We ran DFT-PBE on alpha-cristobalite SiO2 (No. 92) (uniaxially strained by -1% along [110]) and found that its cell length a is 5.068 Å, its cell length c is 7.104 Å, its mass density is 2.187 g cm⁻³, its ⟨d_NN⟩ is 1.625 Å, its shortest O–X distance (X in the first shell) is 1.625 Å and its largest O–ligand distance in the first coordination shell is 1.625 Å. In experiments on unstrained SiO2 (cristobalite, P41212), the density is 2.3 g/cm³ (listed as specific gravity). In experiments on unstrained SiO2 (low cristobalite, P43212), a = 4.97, c = 6.93 Å.
We ran PBE+D3(BJ) on 2H-WSe2 (uniaxially strained by -2.4% along [0001]) and found that its cell length a is 3.286 Å, its cell length c is 12.48 Å, its mass density is 9.723 g cm⁻³, its ⟨d_NN⟩ is 2.533 Å, its shortest Se–X distance (X in the first shell) is 2.533 Å and its largest Se–ligand distance in the first coordination shell is 2.533 Å. As measured, unstrained WSe2 (P63/mmc) has a = 3.289, c = 12.988 Å and a density of 9.2 g/cm³.
When tetragonal spinel ZnV2O4 (uniaxially strained by +1.2% along [110]) is calculated with DFT-PBE, the cell length a is 5.934 Å, the cell length c is 8.502 Å, the mass density is 5.132 g cm⁻³, the ⟨d_NN⟩ is 1.983 Å, the shortest V–X distance (X in the first shell) is 2.013 Å and the largest V–ligand distance in the first coordination shell is 2.043 Å. Experimentally, unstrained ZnV2O4 (I41/amd) has a = 5.953, c = 8.374 Å (1.8 K, neutron powder diffraction). Experimentally, unstrained ZnV2O4 (spinel, Fd-3m) has a density of 5.16 g/cm³ (X-ray density).
We ran DFT-PBE on Ge2STe (P4/mmm) and found that its cell length a is 4.068 Å, its cell length c is 5.756 Å, its mass density is 5.316 g cm⁻³ and its ⟨d_NN⟩ is 2.876 Å.
When ordered MgCdPBr0.5Cl0.5 (No. 5) (uniaxially strained by +1% along [010]) is calculated with DFT-PBE, the cell length a is 13.45 Å, the b lattice parameter is 6.372 Å, the cell length c is 5.991 Å, the mass density is 3.231 g cm⁻³, the ⟨d_NN⟩ is 2.480 Å and the shortest Cl–X distance (X in the first shell) is 2.440 Å.
When ordered W0.5Mo0.5PI (No. 26) (at 1 GPa) is calculated with r²SCAN+D3(BJ), the cell length a is 3.419 Å, the b lattice parameter is 12.48 Å, the cell length c is 6.161 Å, the mass density is 7.525 g cm⁻³, the ⟨d_NN⟩ is 2.520 Å and the shortest W–X distance (X in the first shell) is 2.417 Å.
When LiFe6Ga4 (No. 166) ((0001) in-plane biaxial strain of -1.5%) is calculated with DFT-PBEsol, the cell length a is 4.915 Å, the cell length c is 19.51 Å, the mass density is 7.580 g cm⁻³, the ⟨d_NN⟩ is 2.416 Å, the shortest Fe–X distance (X in the first shell) is 2.391 Å and the largest Fe–ligand distance in the first coordination shell is 2.705 Å.
We ran DFT-PBEsol on MgLa6Al (No. 123) and found that its cell length a is 4.951 Å, its cell length c is 9.898 Å, its mass density is 6.054 g cm⁻³ and its ⟨d_NN⟩ is 3.455 Å.
When ordered Ga0.5Al0.5As0.5Sb0.5 (No. 160) ((0001) in-plane biaxial strain of +0.8%) is calculated with DFT-PBEsol, the cell length a is 4.222 Å, the cell length c is 20.44 Å, the mass density is 4.632 g cm⁻³, the ⟨d_NN⟩ is 2.523 Å, the shortest Ga–X distance (X in the first shell) is 2.548 Å and the largest Ga–ligand distance in the first coordination shell is 2.646 Å.
We ran DFT (r2SCAN) on Ga2BiSe4 (P4/nnc) and found that its cell length a is 7.872 Å, its cell length c is 12.64 Å, its mass density is 5.635 g cm⁻³ and its ⟨d_NN⟩ is 2.503 Å.
We ran DFT-PBEsol on LaB6 (No. 221) and found that its cell length a is 4.131 Å, its mass density is 4.800 g cm⁻³, its ⟨d_NN⟩ is 1.847 Å, its shortest B–X distance (X in the first shell) is 1.649 Å and its largest B–ligand distance in the first coordination shell is 1.755 Å. Experimentally, it has a = 4.155 Å (294 K) and a density of 4.71 g/cm³ (cubic, theoretical density).
When Ga2AlP2As (P3m1) (-1% uniaxial strain along [1-100]) is calculated with DFT-PBEsol, the cell length a is 3.876 Å, the cell length c is 9.582 Å, the mass density is 4.014 g cm⁻³, the ⟨d_NN⟩ is 2.369 Å, the shortest Ga–X distance (X in the first shell) is 2.356 Å and the largest Ga–ligand distance in the first coordination shell is 2.447 Å.
When La3TiAl2O9 (No. 65) ((001) in-plane biaxial strain of +0.8%) is calculated with DFT (r2SCAN), the cell length a is 5.452 Å, the b lattice parameter is 16.40 Å, the cell length c is 3.836 Å, the mass density is 6.415 g cm⁻³, the ⟨d_NN⟩ is 2.048 Å and the shortest Ti–X distance (X in the first shell) is 1.918 Å.
When Ag2CdSn (No. 156) is calculated with DFT-PBE, the cell length a is 3.192 Å, the cell length c is 9.775 Å, the mass density is 8.604 g cm⁻³, the ⟨d_NN⟩ is 2.952 Å, the shortest Sn–X distance (X in the first shell) is 3.081 Å and the largest Sn–ligand distance in the first coordination shell is 3.330 Å.
We ran DFT-PBEsol on LiLaIn6 (No. 123) (uniaxially strained by +1% along [110]) (remark: doubtful: the k-mesh, or the interpolation on it, may be too coarse) and found that its cell length a is 4.660 Å, its cell length c is 8.942 Å, its mass density is 7.140 g cm⁻³, its ⟨d_NN⟩ is 3.154 Å, its shortest La–X distance (X in the first shell) is 3.270 Å and its mean transverse normal strain is -0.394 %.
When NaCuS (No. 129) is calculated with DFT-PBEsol, the cell length a is 3.862 Å, the cell length c is 6.590 Å, the mass density is 4.006 g cm⁻³, the ⟨d_NN⟩ is 2.557 Å, the shortest S–X distance (X in the first shell) is 2.407 Å and the largest S–ligand distance in the first coordination shell is 2.407 Å.
We ran DFT-PBEsol on ordered Hf0.5Ti0.5S2 (No. 11) and found that its cell length a is 6.764 Å, its b lattice parameter is 3.643 Å, its cell length c is 9.159 Å, its mass density is 5.407 g cm⁻³, its ⟨d_NN⟩ is 2.466 Å and its β angle of the conventional unit cell is 105.2 °.
We ran DFT (r2SCAN) on stannite Cu2HgSiTe4 (No. 121) (uniaxially strained by +0.75% along [110]) and found that its cell length a is 6.176 Å, its cell length c is 11.79 Å, its mass density is 6.399 g cm⁻³, its ⟨d_NN⟩ is 2.598 Å, its shortest Cu–X distance (X in the first shell) is 2.573 Å and its largest Cu–ligand distance in the first coordination shell is 2.576 Å. As measured, unstrained Cu2HgSiTe4 (stannite, I-42m) has a density of 6.551 g/cm³ (300 K, X-ray). As measured, unstrained Cu2HgSiTe4 (tetragonal, I-42m) has a = 6.095 Å.
We ran DFT-PBEsol on wolframite-type ScTaO4 and found that its cell length a is 4.797 Å, its b lattice parameter is 5.670 Å, its cell length c is 5.093 Å, its mass density is 6.951 g cm⁻³, its ⟨d_NN⟩ is 1.951 Å and its β angle of the conventional unit cell is 91.41 °.
When FeIr (No. 166) ((0001) in-plane biaxial strain of -3%) is calculated with DFT-PBEsol, the cell length a is 2.572 Å, the cell length c is 12.79 Å, the mass density is 16.87 g cm⁻³, the ⟨d_NN⟩ is 2.572 Å, the shortest Fe–X distance (X in the first shell) is 2.572 Å and the largest Fe–ligand distance in the first coordination shell is 2.598 Å.
We ran rVV10 on GeBi4Te7 (No. 164) and found that its cell length a is 4.458 Å, its cell length c is 24.25 Å, its mass density is 7.168 g cm⁻³, its ⟨d_NN⟩ is 3.122 Å, its shortest Te–X distance (X in the first shell) is 3.077 Å and its largest Te–ligand distance in the first coordination shell is 3.326 Å. Experimentally, it has a = 4.356, c = 23.928 Å (trigonal, XRD) and a density of 7.61 g/cm³ (hexagonal).
We ran DFT (LDA) on ordered InP0.5Sb0.5 (No. 156) ((0001) in-plane biaxial strain of -0.5%) and found that its cell length a is 4.308 Å, its cell length c is 7.181 Å, its mass density is 5.501 g cm⁻³, its ⟨d_NN⟩ is 2.595 Å, its shortest Sb–X distance (X in the first shell) is 2.723 Å and its largest Sb–ligand distance in the first coordination shell is 2.795 Å.
We ran DFT-PBEsol on orthorhombic TiNiSi (No. 62) ((010) in-plane biaxial strain of -0.5%) and found that its cell length a is 6.062 Å, its b lattice parameter is 3.644 Å, its cell length c is 6.918 Å, its mass density is 5.853 g cm⁻³, its ⟨d_NN⟩ is 2.374 Å and its shortest Si–X distance (X in the first shell) is 2.282 Å. In the lab, TiNiSi (Pnma) shows a = 6.139 Å (powder, Guinier X-ray diffraction, on the paper's own axes).
When Au2PdIn3Sn6 (Cm) (+1.5% biaxial strain in the (100) plane) is calculated with DFT-PBEsol, the cell length a is 23.14 Å, the b lattice parameter is 4.411 Å, the cell length c is 5.892 Å, the mass density is 8.597 g cm⁻³, the ⟨d_NN⟩ is 2.813 Å and the shortest Au–X distance (X in the first shell) is 2.809 Å.